ordered Mg₀.₂Hg₀.₈Te (space group R3m, no. 160) / hybrid DFT (HSE06) / mean atomic volume: 35 Å³/atom
BaInPtZn (space group R3m, no. 160) / PET-OMAD-S (machine-learned potential) / mean atomic volume: 26 Å³/atom
PtAlSn (space group F-43m) / TPSS / mean atomic volume: 20 Å³/atom
Zr2NbC (space group P-6m2) / hybrid DFT (HSE06) / mean atomic volume: 17 Å³/atom
cristobalite O₂Si (space group P4₁2₁2, no. 92) / DFT (r2SCAN) / mean atomic volume: 14 Å³/atom [observed: volume 14.27 Å³/atom (296 K, diffraction)]
As₂Bi₂KRb₃Sr₄ (space group Imm2, no. 44) / DFT (r2SCAN) / mean atomic volume: 44 Å³/atom
rock-salt PbSe (space group Fm-3m), -3.6% uniaxial strain along [111] / DFT (PBEsol) / mean atomic volume: 28 Å³/atom [observed: unstrained PbSe (Fm-3m): volume 28.67 Å³/atom (298 K, diffraction)]
InKS (space group P2₁/m, no. 11) / DFT (r2SCAN) / mean atomic volume: 30 Å³/atom
NiPd₃Ru₄Si₄ (space group I4̄2m, no. 121) / PET-OMat-S (machine-learned potential) / mean atomic volume: 14 Å³/atom
CoPd2Si6 (space group P-3m1) / SCAN / mean atomic volume: 14 Å³/atom
famatinite Cu₃S₄Sb, +1.6% biaxial strain parallel to (100) / DFT (PBEsol) / mean atomic volume: 19 Å³/atom [observed: unstrained Cu3S4Sb (I-42m): volume 19.49 Å³/atom (diffraction)]
Cl₅Cs₂OTa (space group I4mm, no. 107) / DFT (PBEsol) / mean atomic volume: 29 Å³/atom
CdCo₆In₂Sc₃ (space group C2/m, no. 12) / DFT (PBEsol) / mean atomic volume: 14 Å³/atom
PtSn₂Te₆ (space group P3̄m1, no. 164) / rVV10 / mean atomic volume: 30 Å³/atom
MnNi₂Pt (space group I4̄m2, no. 119) / hybrid DFT (HSE06) / mean atomic volume: 14 Å³/atom
LiS (space group P6̄m2, no. 187) / DFT (PBEsol) / mean atomic volume: 16 Å³/atom
wurtzite InP, -2.4% biaxial strain parallel to (112̄0) / CHGNet 0.3.0 (machine-learned potential) / mean atomic volume: 26 Å³/atom [observed: unstrained InP (F-43m): volume 25.03 Å³/atom (diffraction)]
ClCs₃I₂ (space group P3̄m1, no. 164) / PBEsol+D3 / mean atomic volume: 50 Å³/atom
ordered GaP₀.₇₅As₀.₂₅ (space group P3m1, no. 156), +1% biaxial strain parallel to (112̄0) / DFT (PBEsol) / mean atomic volume: 21 Å³/atom
CNZr₄ (space group Cmmm, no. 65), +1% biaxial strain parallel to (010) / hybrid DFT (HSE06) / mean atomic volume: 17 Å³/atom
ordered GaTe₀.₇₅Se₀.₂₅ (space group P3m1, no. 156), at a pressure of 3 GPa / r2SCAN+D3(BJ) / mean atomic volume: 27 Å³/atom
PtAu2 (space group P-3m1) / hybrid DFT (HSE06) / mean atomic volume: 17 Å³/atom
CaAl2O4 (space group P21/m), +1.2% uniaxial strain along [100] / DFT (r2SCAN) / mean atomic volume: 10 Å³/atom [observed: unstrained CaAl2O4 (P21/c): volume 12.73 Å³/atom (diffraction)]
ordered Ge₀.₂₅Si₀.₇₅C (space group P4̄m2, no. 115) / DFT (PBEsol) / mean atomic volume: 11 Å³/atom
MoSc₂Zn₅ (space group I4mm, no. 107) / PET-OMat-S (machine-learned potential) / mean atomic volume: 17 Å³/atom
ordered HgSe₀.₇₅Te₀.₂₅ (space group R3m, no. 160), -2.4% biaxial strain parallel to (112̄0) / PET-MAD-S 1.6 (machine-learned potential) / mean atomic volume: 30 Å³/atom
scheelite-type BaMoO4 (space group I41/a) / PET-OMAD-S (machine-learned potential) / mean atomic volume: 16 Å³/atom [observed: volume 16.67 Å³/atom (298 K, diffraction)]
SiC (space group Imm2), at 8 GPa / PET-MAD-S 1.6 (machine-learned potential) / mean atomic volume: 11 Å³/atom [observed: SiC (R3m) at ambient pressure: volume 10.36 Å³/atom (diffraction)]
HfRu2In (space group P4/mmm) / DFT (PBEsol) / mean atomic volume: 16 Å³/atom
Si3C (space group P-4m2), +0.8% biaxial strain in the (001) plane / PET-OMat-S (machine-learned potential) / mean atomic volume: 15 Å³/atom
Hf2WPd (space group P4/mmm), +4.5% uniaxial strain along [110] / DFT (r2SCAN) / mean atomic volume: 18 Å³/atom
MgPb₄SeTe₄ (space group C2/m, no. 12) / LC-ωPBE+SOC / mean atomic volume: 31 Å³/atom